First-principles data

| Formula | Symmetry | System | Theory | Remark | Result | experiment |
|---|---|---|---|---|---|---|
| zinc-blende GaP | F-43m | +2% biaxial strain in the (110) plane | LDA | without LO-TO splitting | highest zone-center phonon 360 cm-1 | unstrained GaP (F-43m): highest zone-centre phonon 366 cm⁻¹ (300 K, infrared reflectivity) |
| LiAlO2 | R-3m | - | rigid-ion Morse (force field) | doubtful: the cell is unstable against strain in DFT | elastic constant C11 284.5 GPa; elastic constant C12 104.9 GPa; elastic constant C13 34.18 GPa; elastic constant C33 567.4 GPa; elastic constant C44 -26.65 GPa | - |
| EuPbS2 | R-3m | - | r²SCAN | - | magnetic moment 1.8 μB/atom | - |
| Ag4NBr | P-43m | - | revPBE | without LO-TO splitting | highest zone-center phonon 518 cm-1 | - |
| proustite (Ag3AsS3) | - | under biaxial strain of -2.4% in the (0001) plane | PBE | - | volume 23 Å³/atom | unstrained Ag3AsS3 (R3c): volume 20.83 Å³/atom (35 K, diffraction) |
| γ-Ca2SiO4 | Pnma | under biaxial strain of +2.4% in the (010) plane | PET-MAD-S 1.6 (machine-learned potential) | - | energy relative to the unstrained cell 7.688 meV/atom; mean in-plane stress, positive in tension 3.688 GPa | - |
| C3Si | R3m | - | HSE06@PBE | - | calculated band gap 2.4 eV | - |
| MgYAuPb | F-43m | - | AM05 | - | volume 23 Å³/atom | - |
| SnSiO4 | Cmmm | strained +6.75% in shear between [001] and [010] | r2SCAN+D3(BJ) | - | hole mass (harmonic mean over directions) 1.351 m_e; energy relative to the unstrained cell 12.12 meV/atom; shear stress 5.880 GPa | - |
| cubic CsPbCl3 | - | - | PBEsol | - | density 4.182 g/cm³; mean distance to the nearest neighbour 3.041 Å; lattice constant a 5.617 Å; mean distance from the Cl site to its 2 nearest neighbours 2.809 Å | density 4.168 g/cm³ (cubic perovskite, 323 K, X-ray density), a = 5.605 Å (diffraction) |
| CdHg4ZnS6 | Cm | - | Stillinger-Weber (force field) | - | volume 24 Å³/atom | - |
| Ba2HgB2O6 | R-3m | - | PBE | - | calculated band gap 1.5 eV | - |
| BiSbTe2 | P3m1 | +2.4% biaxial strain in the (0001) plane, other dimensions held | PBE+D3(BJ) | - | calculated band gap 0.0 eV | - |
| CdZn3O4 | Cm | under 12 GPa | PBE | - | calculated smallest direct gap 0.381 eV | CdZn3O4 (alloy, P63mc): band gap 2.46 eV (film, near-band-edge luminescence) |
| CoPt | Pm-3m | - | LDA | - | density of states within about 0.2 eV of the Fermi level 1.886 states/eV per atom; mean Fermi velocity 2.299 10⁵ m/s; spin polarisation near the Fermi level -66.41 %; largest spin moment on one atom 1.735 μB | CoPt (CuAuI type, P4/mmm): ordered moment 1.6 μB (for Co, atomically ordered) |
| MoReS2Se2 | P-6m2 | - | r²SCAN | - | density of states at the Fermi level 0.345 states/eV per atom; spin polarisation near the Fermi level 70.46 %; largest spin moment on one atom 0.529 μB | - |
| ZnAl6SiN8 | Pm | -1.5% biaxial strain in the (010) plane | PET-OMat-S (machine-learned potential) | - | energy relative to the unstrained cell 5.513 meV/atom; mean in-plane stress, positive in tension -5.625 GPa | - |
| WS2 | - | 2D form, -0.5% uniaxial strain along the shortest lattice vector | PBE | - | energy relative to the unstrained cell 0.318 meV/atom; uniaxial stress, positive in tension -0.697 N/m | - |
| Sn5Si2C | P3m1 | - | PBE+SOC | doubtful: it includes the strain energy of another functional's geometry | formation energy 0.6 eV/atom | - |
| MnP-type PdGe | Pnma | under uniaxial strain of -2.25% in the [001] direction | PBE | - | energy relative to the unstrained cell 2.534 meV/atom; uniaxial stress, positive in tension -1.962 GPa | - |
| MoO3 | - | 2D form, biaxial strain ε∥ = +1% | PBEsol | - | ionization potential 8.6 eV | - |
| AlAs | - | under biaxial strain of +1.6% in the (110) plane | GW (G₀W₀@PBEsol) | - | calculated smallest direct gap 2.576 eV | unstrained AlAs (F-43m): smallest direct gap 3.1 eV (0 K, at zone centre) |
| cubic CsPbF3 | Pm-3m | - | HSE06 | - | calculated band gap 3.8 eV | - |
| PdNiGe2 | Pmn2_1 | under biaxial strain of +1.2% in the (001) plane | PBEsol | - | density of states within about 0.2 eV of the Fermi level 0.282 states/eV per atom; energy relative to the unstrained cell 2.474 meV/atom; mean in-plane stress, positive in tension 2.194 GPa | - |